Computed values

[PET-OMat-S (machine-learned potential)] BaAg2Pb (R-3m, no. 166): shear modulus (Hill average) = 12.50 GPa, Young's modulus (Hill average) = 33.02 GPa, elastic constant C11 = 61.41 GPa, elastic constant C12 = 32.95 GPa, elastic constant C13 = 17.38 GPa, elastic constant C33 = 35.75 GPa
[DFT-PBEsol] Ga4Al4N7P (Cm, no. 8), under biaxial strain of -2.4% in the (010) plane: volume = 11.5 Å³ per atom
[rigid-ion Morse (force field)] BaSrTi2O6 (P4/mmm, no. 123), ε_[100] = +1.2%, uniaxial: energy relative to the unstrained cell = 1.316 meV/atom, uniaxial stress, positive in tension = 2.820 GPa
[DFT-PBEsol] HfSi4C5 (P3m1, no. 156): calculated band gap = 1.05 eV
[rVV10] CaF2-type NiSi2: elastic constant C44 = 63.91 GPa
[DFT-PBE] Pb2SbTaO6 (P4/mmm, no. 123): density = 9.174 g/cm³, mean distance to the nearest neighbour = 2.219 Å, lattice constant a = 4.172 Å, lattice constant c = 8.455 Å, mean distance from the Sb site to its 6 nearest neighbours = 2.143 Å
[DFT-PBE] MgDy2Ni2 (P4/mbm, no. 127): energy of formation = -0.39 eV per atom
[DFT (LDA)] InBN2 (R3m) (remark: doubtful): mean electronic relative permittivity = 7.720, long-wavelength refractive index (mean over directions) = 2.778
[DFT-HSE06] Sr2HfZrO6 (Fm-3m, no. 225): calculated band gap = 5.09 eV
[r2SCAN+D3(BJ)] Au2In3Sb (R3m), +2% biaxial strain in the (0001) plane: density of states within about 0.2 eV of the Fermi level = 0.348 states/eV per atom
[DFT-PBEsol] LaGa2 (P6/mmm, no. 191), in the unit cell of YGa2: density of states within about 0.2 eV of the Fermi level = 0.637 states/eV per atom, mean Fermi velocity = 4.235 10⁵ m/s, elastic constant C11 = 235.6 GPa, elastic constant C12 = 67.91 GPa, elastic constant C13 = 93.08 GPa, elastic constant C44 = 89.04 GPa
[DFT (LDA)] BiSbSe3, 2D slab, biaxial strain ε_∥ = +1.2%: energy relative to the unstrained cell = 2.386 meV/atom, mean in-plane stress, positive in tension = 1.070 N/m
[DFT (LDA)] Ti3Pt3Ge2Si (P3m1, no. 156), under biaxial strain of +0.5% in the (0001) plane: calculated band gap = 0.80 eV
[DFT-PBE] MgCdZn2O4 (P3m1, no. 156), under biaxial strain of +1.5% in the (0001) plane: energy relative to the unstrained cell = 2.869 meV/atom, mean in-plane stress, positive in tension = 2.382 GPa
[Stillinger-Weber (force field)] wurtzite HgS (P63mc), -1.2% uniaxial strain along [11-20]: volume = 25.0 Å³ per atom [lab value: unstrained HgS (F-43m): volume 25.05 Å³/atom (diffraction)]
[DFT-PBEsol] tetragonal LiInO2, under biaxial strain of +3.6% in the (100) plane: lattice constant c = 9.603 Å, density = 5.611 g/cm³, mean distance to the nearest neighbour = 2.133 Å, shortest distance from O to its first shell of neighbours = 2.130 Å, longest distance from O to its first shell of neighbours = 2.839 Å, strain normal to the (100) plane = -2.835 % [lab value: unstrained LiInO2 (I41/amd): a = 4.312, c = 9.342 Å (single crystal, diffraction)]
[DFT-PBE] CrSi (P6_3/mmc, no. 194), AFM stacking of FM (0001) layers: lattice constant a = 4.145 Å, lattice constant c = 4.597 Å, density = 3.889 g/cm³, mean distance to the nearest neighbour = 2.299 Å [lab value: CrSi (FeSi type, P213): density 5.44 g/cm³]
[DFT-r2SCAN] La2Y2Lu2O9 (P3m1, no. 156), ε_[0001] = +1.2%, uniaxial: calculated smallest direct gap = 4.197 eV
[PET-OMat-S (machine-learned potential)] Ga2InN3 (P-3m1, no. 164): volume = 10.9 Å³ per atom
[PBEsol+D3(BJ)] WZ InP: calculated band gap = 0.87 eV [lab value: InP (P63mc): band gap 1.42 eV (nanostructure, 300 K, photoluminescence)]
[DFT-PBEsol] ordered CdSe0.25Te0.75 (P3m1, no. 156), under biaxial strain of +2% in the (0001) plane: calculated smallest direct gap = 0.365 eV
[PET-OMAD-S (machine-learned potential)] Ba3GeSe4 (P4/mmm, no. 123): shear modulus (Hill average) = 21.21 GPa, Young's modulus (Hill average) = 54.37 GPa, elastic constant C11 = 68.91 GPa, elastic constant C12 = 42.93 GPa, elastic constant C13 = 13.64 GPa, elastic constant C33 = 95.90 GPa
[PET-OMat-S (machine-learned potential)] VTaSi2 (Pmmm, no. 47): energy of formation = -0.23 eV per atom
[DFT-r2SCAN] NbTaTi6Si8 (Pmm2, no. 25): energy of formation = -0.47 eV per atom
[DFT-PBE] TiNbAl6 (Cmmm, no. 65), -1.5% [100] uniaxial strain, lateral dimensions fixed: density of states within about 0.2 eV of the Fermi level = 0.311 states/eV per atom, energy relative to the unstrained cell = 3.333 meV/atom, uniaxial stress, positive in tension = -4.643 GPa
[DFT-PBE] HgZnTe2 (R3m), +3.6% biaxial strain in the (11-20) plane: strain normal to the (11-20) plane = -2.499 %
[DFT-PBEsol] YInGa2O6 (P-3m1, no. 164), under biaxial strain of +1.5% in the (0001) plane: calculated band gap = 1.82 eV
[DFT-PBEsol] MoPtNi (Imm2, no. 44): lattice constant a = 2.696 Å, lattice constant b = 3.755 Å, lattice constant c = 7.982 Å, density = 14.37 g/cm³, mean distance to the nearest neighbour = 2.620 Å, shortest distance from Pt to its first shell of neighbours = 2.613 Å
[DFT-PBE] Cd2ZnTe3 (Imm2): volume = 34.1 Å³ per atom
[DFT-r2SCAN] WSiC2 (Pmn21), +2.25% biaxial strain in the (010) plane, other dimensions held: density of states within about 0.2 eV of the Fermi level = 0.453 states/eV per atom
[DFT-PBEsol] MgGa2GeN4 (I-4, no. 82), under biaxial strain of +1.5% in the (110) plane: energy relative to the unstrained cell = 5.965 meV/atom, mean in-plane stress, positive in tension = 5.448 GPa
[DFT-PBE] VTaC2 (P2/m, no. 10): mean distance from the V site to its 6 nearest neighbours = 2.144 Å